How well do first-principles methods describe B2 YMg (Pm-3m)?

Lattice constant a: calculated: HSE06+D3 3.738 Å; LDA 3.705 Å; BEEF-vdW 3.804 Å; HSEsol 3.784 Å; r2SCAN0 3.823 Å; r²SCAN 3.813 Å; vdW-DF2 3.822 Å; PBE0 3.815 Å; rVV10 3.788 Å; HSE06 3.815 Å; PBE+D3 3.747 Å; PBEsol 3.758 Å; PBE 3.801 Å; r2SCAN+rVV10 3.804 Å | lab: 3.8 Å (cubic, phase in as-cast multiphase Mg-Ca-Mn-Zr-Y alloy, XRD); 3.797 Å (diffraction); 3.81 Å (diffraction); 3.79 Å (CsCl type, 298 K)
Volume: calculated: LDA 25.44 Å³/atom; PBE 27.46 Å³/atom; PBEsol 26.54 Å³/atom; optB86b-vdW 26.78 Å³/atom; optB88-vdW 26.85 Å³/atom; revTPSS 27.08 Å³/atom; PBE+D3 26.29 Å³/atom; HSE06 27.76 Å³/atom; r2SCAN0 27.94 Å³/atom; CHGNet 0.3.0 (machine-learned potential) 27.5 Å³/atom; r²SCAN 27.76 Å³/atom; HSE06+D3 26.12 Å³/atom; PBE0 27.76 Å³/atom; MEAM (force field) 26.61 Å³/atom | lab: 27.20 Å³/atom (diffraction); 27.37 Å³/atom (diffraction)
Melting point: calculated: PBEsol 1088 K | lab: 950 °C, or 1223 K; 934 °C, or 1207 K (incongruent (peritectic decomposition))